Calculated properties

HSE06 gives CoPt3 [R-3m] a mean atomic volume of 14.7 A^3/atom. In experiments on CoPt3 (Pm-3m), the volume is 14.06 Å³/atom (diffraction). MACE-MPA-0 (machine-learned potential) gives AlGaMgSeSTe₂ [P1] (biaxial ε_∥ = +1%, (010) plane) a mean atomic volume of 29.3 A^3/atom. r²SCAN gives CaMgTe₂ [P4/mmm] a mean atomic volume of 29.7 A^3/atom. HSE06 gives Ti₆O [Cmmm] a mean atomic volume of 14.8 A^3/atom. When Ti6O (P-31m) is measured, the volume is 15.43 Å³/atom (diffraction). PBEsol gives NiPtCo₂Cu₂ [P4/mmm] a mean atomic volume of 11.6 A^3/atom. r²SCAN+SOC gives Sr4ZrPb3O12 [P-1] (-1.6% biaxial strain in the (010) plane) a mean atomic volume of 14.2 A^3/atom. r²SCAN+rVV10 gives ordered CdSn₀.₅Si₀.₅P₂ [I-4] a mean atomic volume of 23.1 A^3/atom. PBEsol predicts that AlHf₄TiC₂ [P-6m2] has a mean atomic volume of 16.3 A^3/atom.